Calculated properties

Within PBE+U, Co2 O6 Te1 [P4_2/mnm] is found to have a net magnetic moment of 0.00 μB per atom.

Sn3Se2S4 [P-1] was studied in GLLB-SC, where its computed smallest direct gap equals 2.198 eV.

Within PBEsol, Ga1 In1 O3 [R-3] (-1.2% biaxial strain in the (0001) plane) is found to have a mean electron effective mass of 0.19 electron masses.

C6 Ge1 Si5 [P3m1] was studied in PET-OMat-S (machine-learned potential), where its volume equals 10.8 Å³ per atom.

Within PBE, As2 Ga1 In1 [P3m1] (remark: doubtful) is found to have a shear modulus (Hill average) of 27.46 GPa, a Young's modulus (Hill average) of 69.72 GPa, an elastic constant C11 of 85.81 GPa, an elastic constant C12 of 37.40 GPa, an elastic constant C13 of 23.37 GPa and an elastic constant C33 of 115.0 GPa.

anatase (TiO2) (-3% biaxial strain in the (100) plane) was studied in GFN1-xTB (tight binding), where its volume equals 9.9 Å³ per atom. As measured, unstrained TiO2 (I41/amd) has a volume of 11.35 Å³/atom (298 K, diffraction).

Ge1 Si2 [Imm2] (at 1 GPa) was studied in PBEsol, where its lattice constant a equals 3.892 Å, its lattice constant b equals 11.66 Å, its lattice constant c equals 5.490 Å, its density equals 3.435 g/cm³, its mean distance to the nearest neighbour equals 2.362 Å and its shortest distance from Si to its first shell of neighbours equals 2.344 Å.

Within optB88-vdW, CuAu-I GaAlAs2 is found to have a mean electron effective mass of 0.05 electron masses.

Ge3 N8 Si3 [R-3m] (+0.5% biaxial strain in the (0001) plane) was studied in PBE+D3(BJ), where its computed smallest direct gap equals 2.692 eV.

Within HSE06+D3(BJ)-ATM, Ga1 Mg1 N4 Sc1 Sn1 [Pm] is found to have a computed band gap of 2.45 eV.

Fe2 Mn3 Ni5 [P4/mmm] (-0.75% biaxial strain in the (001) plane) was studied in PBE, where its computed band gap equals 0.00 eV.

low quartz (SiO2) (+1.6% biaxial strain in the (0001) plane) was studied in PBE, where its lowest optical phonon at the zone centre (negative if imaginary) equals 101.8 cm⁻¹ and its mean electronic relative permittivity equals 2.383. When unstrained SiO2 (α-quartz, P3121) is measured, the electronic permittivity is 2.4.

Within r²SCAN, Ba1 O6 Sr1 Zr2 [Imm2] (at 8 GPa) is found to have a longest distance from Sr to its first shell of neighbours of 2.617 Å and a change in volume of -4.465 %.

Au2 Sr1 [P6/mmm] was studied in PBE+D3(BJ), where its density of states within about 0.2 eV of the Fermi level equals 0.317 states/eV per atom, its mean Fermi velocity equals 8.206 10⁵ m/s, its shear modulus (Hill average) equals 20.57 GPa, its Young's modulus (Hill average) equals 55.22 GPa, its elastic constant C11 equals 118.8 GPa and its elastic constant C12 equals 88.17 GPa.

Within HSE06, NiVSbO6 [Cc] (on the lattice of NiVBiO6) is found to have a computed band gap of 2.30 eV.

Pb2SnO4 [I4/mmm] was studied in PBE, where its computed smallest direct gap equals 2.053 eV.

Within PBEsol, O6 Ti2 Zr1 [Immm] is found to have a volume of 9.7 Å³ per atom.

Within revTPSS, rutile SnO2 [P4_2/mnm] (+1.6% biaxial strain in the (001) plane) is found to have a volume of 12.6 Å³ per atom. Experimentally, unstrained SnO2 (P42/mnm) has a volume of 11.92 Å³/atom (diffraction).

Na1 O10 Sr2 Ta3 [P4/mmm] was studied in SevenNet-l3i5+D3(BJ) (machine-learned potential) (remark: doubtful: the cell is unstable against strain in DFT), where its elastic constant C11 equals 290.7 GPa, its elastic constant C12 equals 33.10 GPa, its elastic constant C13 equals 53.73 GPa, its elastic constant C33 equals 133.6 GPa and its elastic constant C44 equals -390.2 GPa.

NaSn5 [P-421m] was studied in PBEsol, where its volume equals 28.9 Å³ per atom.

fcc Ni was studied in LDA, where its bulk modulus equals 259 GPa. In experiments on Ni (Fm-3m), the bulk modulus is 177.3 GPa (293 K, unmagnetised, soft).

Within MACE-MPA-0 (machine-learned potential), C5 Hf2 V2 W1 [R-3m] is found to have a volume of 10.6 Å³ per atom.

As1 Au2 Na4 Sb1 [Amm2] was studied in PBE, where its lattice constant a equals 5.947 Å, its lattice constant b equals 9.159 Å, its lattice constant c equals 7.314 Å, its density equals 5.690 g/cm³, its mean distance to the nearest neighbour equals 2.830 Å and its shortest distance from Au to its first shell of neighbours equals 2.529 Å.

MnS [P4/nmm] (at 2 GPa) was studied in PBE, where its density of states within about 0.2 eV of the Fermi level equals 0.557 states/eV per atom, its mean Fermi velocity equals 2.814 10⁵ m/s, its spin polarisation near the Fermi level equals -11.97 % and its largest spin moment on one atom equals 1.420 μB. As measured, MnS (α, Fm-3m) at ambient pressure has an ordered moment of 5 μB (for Mn, 4.2 K).